First-principles data

PET-MAD-S 1.6 (machine-learned potential) gives K (Im-3m) (at 4 GPa) a cell volume per atom of 46 A^3/atom. When K (Im-3m) at ambient pressure is measured, the volume is 71.77 Å³/atom (66 K, diffraction).